Calculated properties

We ran PET-OMat-S (machine-learned potential) on Zn substituting for Fe in edgarite (Nb3FeS6) (P6322) (1 in 4) and found that its substitution energy is -0.40 eV.

When the (010) surface of lanthanum manganese nitride La3Mn2N5 (Immm, #71) (7.5 Å thick film) is calculated with PBEsol (remark: not the ground state), the mean nearest-neighbour distance is 2.031 Å, the film thickness (nucleus to nucleus) is 6.392 Å and the min. internuclear distance is 1.697 Å.

When substitutional Co on the Cu site in CuNa5O2S (P4/mmm, #123) (1 in every 4 substituted) is calculated with optB88-vdW (remark: doubtful), the computed widest DOS gap near the Fermi level EF is 0.983 eV.

We ran MS1 on Al substituting for Ga in BaMgZnGa2 (I-4m2) (25% Al) and found that its density of states within about 0.4 eV of the Fermi energy is 0.481 states/eV per atom.

We ran HSE06 on the hafnium niobium nitride Hf5NbN6 (P-6m2, #187) and found that its density of states within about 0.4 eV of the Fermi energy is 0.210 states/eV per atom.

When Cr3Mn4 intermetallic (I4/mmm, #139) is calculated with PBEsol, the average volume per atom is 10.7 Å3/atom.

When the (110) surface of CrIr5 (Amm2) (6.9 Å film) is calculated with PBEsol, the net magnetization is 0.08 μB per atom.

We ran vdW-DF2 on substitutional Cd on the Pt site in fluorite-type Sn2Pt (1 in every 8 substituted) (remark: doubtful: it includes the strain energy of another functional's geometry) and found that its substitution energy is 1.41 eV.

When LaPtPdAl2 (P4/nmm) is calculated with r2SCAN, the density of states within about 0.2 eV of the Fermi energy is 0.676 states/eV per atom.

We ran HSE06 on Hf substituting for Ti (site 1 of 2) in Ti2TaNbC4 (P4mm) (1 in 8) (remark: doubtful: it includes the strain energy of another functional's geometry) and found that its substitution energy is 0.27 eV.

We ran r2SCAN+SOC on the (11-20) surface of titanium gold zinc carbide Ti4AuZnC2 (P-6m2, #187) (7.6 Å thick film) (remark: doubtful: it includes the strain energy of another functional's geometry) and found that its surface energy is 2.13 J/m².

When substitutional Zr on the Hf site in HfAsP (P4/nmm, #129) (1 in every 8 substituted) is calculated with r2SCAN, the cell length a is 3.628 Å, the lattice constant c is 7.993 Å and the volumetric strain based on volume per atom is 0.504 %.

We ran PBEsol on substitutional Ti on the Cu site in beta-CuCNS (P63mc, #186) (1 in every 8 substituted) and found that its cell length a is 3.768 Å, its lattice constant c is 10.99 Å, its mean shortest interatomic distance from the doping site is 1.982 Å and its volumetric strain based on volume per atom is 1.542 %.

We ran HSE06 on substitutional Si on the Sn site in tin sulfide SnS2 (I41/amd, #141) (1 in every 8 substituted) (remark: doubtful: it includes the strain energy of another functional's geometry) and found that its substitution energy is -0.16 eV.

We ran r2SCAN on Co5NiCu4 intermetallic (P3m1, #156) and found that its density of states within about 0.4 eV of the Fermi energy is 0.707 states/eV per atom, its spin polarization near the Fermi level is -60.44 % and its largest atomic spin magnetic moment is 1.915 μB.

When GaAgSSe (alloy, I-42d) is measured, the band gap is 2.33 eV (nanostructure, UV-vis absorption edge extrapolation). When substitutional Hg on the Ag site in GaAgSSe (I212121, #24) (1 in every 10 substituted) is calculated with HSE06, the computed widest DOS gap near the Fermi level EF is 1.461 eV and the computed E_LUMO − E_HOMO is 0.000 eV.